DFT results

SnSi3Ge4 [No. 38], (001) biaxial strain, ε = -1% | GFN1-xTB (tight binding) (remark: without LO-TO splitting) | highest-frequency Γ mode without LO–TO splitting 344 1/cm
Mn2HfTiO6 [R3] | SevenNet-0 (machine-learned potential) (remark: without LO-TO splitting) | highest-frequency Γ mode without LO–TO splitting 619 1/cm
Mg5Se2Te3 [No. 12], shear strain of +1.12% between the [100] and [010] directions | PBE (remark: without LO-TO splitting) | highest-frequency Γ mode without LO–TO splitting 221 1/cm
CaMgHf2P4 [No. 123] | PBE (remark: without LO-TO splitting) | highest-frequency Γ mode without LO–TO splitting 399 1/cm
wurtzite gallium(III) arsenide | PBE+D3(BJ) (remark: without LO-TO splitting) | highest-frequency Γ mode without LO–TO splitting 269 1/cm; vs lab value: GaAs (P63mc): highest zone-centre phonon 267 cm⁻¹ (nanostructure, Raman scattering at room temperature)
rock-salt cesium chloride | LAK (remark: without LO-TO splitting) | highest-frequency Γ mode without LO–TO splitting 116 1/cm; vs lab value: CsCl (Pm-3m): highest zone-centre phonon 101 cm⁻¹ (film, far-infrared transmission)
hcp platinum [No. 194] | PBEsol (remark: without LO-TO splitting) | highest-frequency Γ mode without LO–TO splitting 181 1/cm
WC-type niobium mononitride [No. 187], same cell size and shape as WN | PET-MAD-S 1.6 (machine-learned potential) (remark: without LO-TO splitting) | highest-frequency Γ mode without LO–TO splitting 576 1/cm
MgSnN2 [R3m], +3% biaxial strain in the (11-20) plane, other dimensions held | PBEsol (remark: without LO-TO splitting) | highest-frequency Γ mode without LO–TO splitting 630 1/cm
ThIr5 [No. 191] | PBEsol (remark: without LO-TO splitting) | highest-frequency Γ mode without LO–TO splitting 218 1/cm
NiCoAl5 [No. 160] | PET-OMat-S (machine-learned potential) (remark: without LO-TO splitting) | highest-frequency Γ mode without LO–TO splitting 343 1/cm
Cs3BrI2 [I4/mmm] | PBEsol (remark: without LO-TO splitting) | highest-frequency Γ mode without LO–TO splitting 73 1/cm
CuAu-ordered GaAlAs2 [P-4m2] | LDA (remark: without LO-TO splitting) | highest-frequency Γ mode without LO–TO splitting 373 1/cm
HgGaAl4Se8 [No. 216] | PET-OMat-S (machine-learned potential) (remark: without LO-TO splitting) | highest-frequency Γ mode without LO–TO splitting 332 1/cm
ScZnAlO4 [No. 160], (0001) plane strained biaxially by +2%, remaining dimensions unchanged | rigid-ion Morse (force field) (remark: without LO-TO splitting) | highest-frequency Γ mode without LO–TO splitting 767 1/cm
B2 NbRu [Pm-3m] | rVV10 (remark: without LO-TO splitting) | highest-frequency Γ mode without LO–TO splitting 136 1/cm